DFT results

With PBEsol, we obtain for Cd7S4Se3 (R3m) an incompressibility of 57 GPa.
With HSE06, we obtain for Ta3B2S (P6_3/mmc) (remark: doubtful: it includes the strain energy of another functional's geometry) a ΔHf of -0.9 eV atom⁻¹.
With SevenNet-0 (machine-learned potential), we obtain for Ba2CdO3 (P-3m1) a volume per atom of 19 Å³/atom.
With PBEsol, we obtain for yttrium fluorosulfide (YSF) (Pnma) a volume per atom of 19 Å³/atom. As measured, YSF (P63/mmc) has a volume of 19.75 Å³/atom (diffraction).
Calculations on MgCd2Sb2 (P-3m1) (cell parameters taken from MgCd2As2) with HSE06 yield a calculated bandgap of 0.0 eV.
Calculations on Mg2CdZnSe4 (P-4m2) with r2SCAN yield an a-axis lattice constant of 4.182 Å, a cell length c of 11.88 Å, a density of 4.333 g/cc, an average nearest-neighbor distance of 2.545 Å, a minimum distance from Cd to its nearest neighbors of 2.643 Å and a distance from Cd to its farthest first-shell neighbor of 2.643 Å.
Calculations on Li3AlP2 (Ibam) with r2SCAN yield a density of 1.856 g/cc, an average nearest-neighbor distance of 2.450 Å, an a-axis lattice constant of 5.498 Å, a cell length b of 12.47 Å, a cell length c of 5.727 Å and a Li-site bond distance averaged over the first neighbor shell of 2.748 Å. In the lab, Li3AlP2 (orthorhombic CaF2 superstructure, Ibca) shows a density of 1.9 g/cm³ (pycnometry).
With r2SCAN, we obtain for SrPbP (P4/nmm) (at 4.5 GPa) a softest optical mode frequency at q = 0 (negative if unstable) of 40.60 cm⁻¹.
With PBEsol, we obtain for Nb2Cu (P4/nmm) a ρ(300 K) of 25 micro-ohm cm.
Calculations on chalcopyrite ZnSiAs2 (I-42d) (at 2 GPa) with r2SCAN (remark: without LO-TO splitting) yield a highest-frequency Γ mode without LO–TO splitting of 407 cm⁻¹.
With HSE06, we obtain for half-Heusler TiIrAs (at p = 4 GPa) (remark: without LO-TO splitting) a highest-frequency Γ mode without LO–TO splitting of 273 cm⁻¹.
With DD-r2SCANH, we obtain for InAlPAs (P3m1) a calculated direct gap Eg,dir of 2.179 eV.